DFT results

Compound & Symmetry & Method & Calculated Eg (direct) [eV] & measured \\
\hline
Kr & P6_3/mmc, No. 194 & vdW-DF3-opt1 & 7.051 & Kr (Fm-3m): band gap 11.6 eV (exciton series limit in absorption and reflection) \\